| crystal | symmetry | case | method | remark | result | measured |
|---|---|---|---|---|---|---|
| HfTi3O8 | Pm | (001) plane strained biaxially by +2%, remaining dimensions unchanged | DFT (PBE) | - | hole mass (harmonic mean over directions) 2.390 m_e | - |
| Ba2TiSnO6 | P4/mmm | +1% (001) biaxial strain | rigid-ion Morse (force field) | - | energy relative to the unstrained cell 2.062 meV/atom; mean in-plane stress, positive in tension 2.421 GPa | - |
| SnSiO4 | Cmmm | - | hybrid DFT (HSE06) | - | theoretical band gap 4.02 eV | - |
| ScNbO4 | Pmn2_1 | -1% strain applied along the [001] axis | DFT (PBEsol) | - | volume 11.3 Å³ per atom | - |
| W3ReO12 | Amm2 | - | DFT (PBEsol) | - | density of states within about 0.4 eV of the Fermi level 0.137 states/eV per atom | - |
| InTaCl8 | P2 | - | DFT-LDA | doubtful: it relaxed to a cell whose proportions differ from the given one's by over 8% | volume 24.6 Å³ per atom | - |
| Mg3ZnTe4 | Cmmm | -1.5% strain applied along the [001] axis | HSE06@PBE | - | theoretical smallest direct gap 0.815 eV | - |
| AgInMo2O8 | I-4 | 20 GPa | HSE06@PBE | - | theoretical smallest direct gap 2.063 eV | - |
| Cd5SSe2Te2 | Imm2 | - | DFT-LDA | - | electron effective mass 0.04 electron masses | - |
| HfTi6C7 | R-3m | -3% biaxial strain in the (0001) plane | PET-OMat-S (machine-learned potential) | - | energy relative to the unstrained cell 30.99 meV/atom; mean in-plane stress, positive in tension -16.50 GPa | - |
| ScTaCl8 | P2 | - | PBE+D3(BJ) | - | electron effective mass 2.76 electron masses | - |
| HfGeTiSiO8 | I-4m2 | 10 GPa | DFT (PBEsol) | - | electron effective mass 0.40 electron masses | - |
| AlB7P8 | Imm2 | 0.5 GPa | PBE+D3(BJ) | - | volume 15.9 Å³ per atom | - |
| Sn3P4 | P63/m | - | PET-MAD-S 1.6 (machine-learned potential) | - | volume 29.7 Å³ per atom | - |
| Mn2NiGaN | P4/mmm | - | vdW-DF-cx | - | theoretical band gap 0.00 eV | - |
| AgInS2 | R-3m | - | DFT (PBE) | - | volume 20.5 Å³ per atom | volume 19.76 Å³/atom (diffraction) |